* Fe4IrCoGe2 (space group P-4m2): r2SCAN+rVV10 mean density of states in a window of roughly ±0.4 eV centred on EF 0.556 states/eV per atom, spin polarisation in the vicinity of the Fermi level -27.66 %, largest local magnetic moment (spin contribution) 2.936 μB
* La8PtPd5 (space group I-4, #82): DFT (r2SCAN) mean density of states in a window of roughly ±0.4 eV centred on EF 0.952 states/eV per atom
* Zr2V2C3N (space group C2/m, #12): HISS+SOC mean density of states in a window of roughly ±0.4 eV centred on EF 0.275 states/eV per atom
* magnesiocoulsonite (MgV2O4): DFT (r2SCAN) (remark: not the ground state) mean density of states in a window of roughly ±0.4 eV centred on EF 0.513 states/eV per atom, spin polarisation in the vicinity of the Fermi level 99.55 %, largest local magnetic moment (spin contribution) 1.647 μB [experiment: ordered moment = 0.47 μB (for V, the component along c, at a low temperature, by neutron diffraction, on a single crystal)]
* Pt2S2SeTe (space group P3m1, #156), H_i (q = 0), 36 atoms per supercell: vdW-DF3-opt1 mean density of states in a window of roughly ±0.4 eV centred on EF 0.270 states/eV per atom
* SnSi4CGe4 (space group I-4m2, #119), P_C, 1 out of 5: GFN1-xTB (tight binding) mean density of states in a window of roughly ±0.4 eV centred on EF 0.165 states/eV per atom
* La2Pd4Ge3Si (space group P-4m2, #115), In_Pd (site 1 of 3), 1 out of 16: DFT (PBEsol) mean density of states in a window of roughly ±0.4 eV centred on EF 0.474 states/eV per atom
* Ca2LaSe3 (space group P-3m1), P substituting for Se (next to 3 Ca and 3 La), 1 in 12: mBEEF mean density of states in a window of roughly ±0.4 eV centred on EF 0.300 states/eV per atom
* MgCo4Ge6 (space group I-42m, #121): HISS mean density of states in a window of roughly ±0.4 eV centred on EF 0.187 states/eV per atom
* ScHfPt6 (space group P4/mmm, #123): hybrid DFT (HSE06) mean density of states in a window of roughly ±0.4 eV centred on EF 0.363 states/eV per atom
* Ti2MoSi2 (space group P4/mbm, #127): DFT (r2SCAN) mean density of states in a window of roughly ±0.4 eV centred on EF 0.460 states/eV per atom
* Sr4Mn3ReSi4 (space group I-42m, #121): N12 mean density of states in a window of roughly ±0.4 eV centred on EF 0.742 states/eV per atom, spin polarisation in the vicinity of the Fermi level -8.83 %, largest local magnetic moment (spin contribution) 2.073 μB
* V4ZnC2S (space group P-6m2, #187), C_S (q = 0), 32 atoms per supercell: DFT (PBEsol) mean density of states in a window of roughly ±0.4 eV centred on EF 0.533 states/eV per atom
* Ti2Te (space group I4/mmm), Hf substituting for Ti, 1 in 18: r2SCAN+SOC mean density of states in a window of roughly ±0.4 eV centred on EF 0.808 states/eV per atom
* WIr3 (space group Pm-3m, #221), Ir_W (q = 0), 32 atoms per supercell: DFT (PBEsol) mean density of states in a window of roughly ±0.4 eV centred on EF 0.722 states/eV per atom
* PtCu3 (space group Pm-3m, #221), Ti_Pt, 1 out of 8: BEEF-vdW mean density of states in a window of roughly ±0.4 eV centred on EF 0.455 states/eV per atom
* CaMg11Pd (space group P-1, #2), He_i (q = 0), 26 atoms per supercell: LAK mean density of states in a window of roughly ±0.4 eV centred on EF 0.429 states/eV per atom
* Ti4Co7Ge6 (space group Im-3m, #229), O_i (q = 0), 34 atoms per supercell: PBEsol+U (remark: doubtful: the average over energy may be far from the value at the Fermi level itself, and can even change the other way) mean density of states in a window of roughly ±0.4 eV centred on EF 0.657 states/eV per atom
* Pd2AuSn (space group P4/mmm, #123), Au_Pd (q = 0), 32 atoms per supercell: DFT (r2SCAN) mean density of states in a window of roughly ±0.4 eV centred on EF 0.481 states/eV per atom
* C14 Laves phase BaMg2: DFT (r2SCAN) mean density of states in a window of roughly ±0.4 eV centred on EF 0.768 states/eV per atom
* LaYP2 (space group P4/mmm, #123), V_P (q = 0) (next to 2 La and 4 Y), 32 atoms per supercell: r2SCAN+SOC mean density of states in a window of roughly ±0.4 eV centred on EF 0.241 states/eV per atom
* hexagonal zirconium(II) oxide, K_Zr (6-fold site), 1 out of 18: DFT (r2SCAN) mean density of states in a window of roughly ±0.4 eV centred on EF 0.243 states/eV per atom
* Pd2SnP (space group Pnma, #62), As_P, 1 out of 8: r2SCAN+SOC mean density of states in a window of roughly ±0.4 eV centred on EF 0.289 states/eV per atom
* Ta3Nb5P8 (space group Cm, #8), V_P (q = 0) (site 4 of 8), 32 atoms per supercell: DFT (PBEsol) mean density of states in a window of roughly ±0.4 eV centred on EF 0.340 states/eV per atom